Computed values

formula	symmetry	observed	method	bulk modulus [GPa]
ZnAlCrO4	Imma	-	r²SCAN+U	205
monoclinic Zr<sub>8</sub>O<sub>3</sub>N	P2/m, #10	-	DFT (r2SCAN)	166
cubic ZnCd<sub>3</sub>Se<sub>4</sub>	P-43m, #215	-	r²SCAN+rVV10	57
Li2SrSiSe4	I-42m	-	DFT (r2SCAN)	39
tetragonal TaHf<sub>2</sub>Si<sub>2</sub>	P4/mbm, #127	-	DFT (r2SCAN)	175
DyFe5B2	Immm, No. 71	-	DFT (r2SCAN)	171
orthorhombic Zn<sub>3</sub>SeS<sub>2</sub>	Fdd2, #43	-	r²SCAN+rVV10	76
rhombohedral Co<sub>15</sub>Ti<sub>2</sub>Y<sub>2</sub>	R-3m, #166	-	DFT (r2SCAN)	155
orthorhombic Al<sub>5</sub>Co<sub>6</sub>Fe	Cmmm, #65	-	DFT (r2SCAN)	181
tetragonal ThCeSi<sub>4</sub>	I-4m2, #119	-	DFT (r2SCAN)	93
tetragonal BaS<sub>3</sub>	P-42<sub>1</sub>m, #113	-	r²SCAN+rVV10	42
C14 Laves phase ThMn2	P63/mmc	-	DFT (r2SCAN)	61
monoclinic Hg<sub>2</sub>CaTe<sub>3</sub>	Cc, #9	-	r²SCAN+rVV10	35
cubic ZnMg<sub>3</sub>N	Pm-3m, #221	-	DFT (r2SCAN)	79
tetragonal MoBaO<sub>4</sub>	-	bulk modulus 56 GPa (scheelite, high-pressure synchrotron powder X-ray diffraction)	DFT (r2SCAN)	63
Ta6Co7	R-3m	-	DFT (r2SCAN)	211
LiAg3O2	Ibam	-	DFT (r2SCAN)	80
tetragonal Ni<sub>3</sub>Y<sub>4</sub>Li	I4/mmm, #139	-	DFT (r2SCAN)	69
tetragonal Zn<sub>2</sub>CdMgO<sub>4</sub>	I-42m, #121	-	DFT (r2SCAN)	131
IrBi2	P21/c	-	DFT (r2SCAN)	102
monoclinic SnGa<sub>4</sub>O<sub>8</sub>	C2/m, #12	-	r²SCAN+rVV10	166
tetragonal Ga<sub>5</sub>CuSe<sub>8</sub>	P-42m, #111	-	DFT (r2SCAN)	46
trigonal CrCaTeO<sub>6</sub>	P-31c, #163	-	DFT (r2SCAN)	113
Li2LaGa4	R-3m	-	r²SCAN+D4	58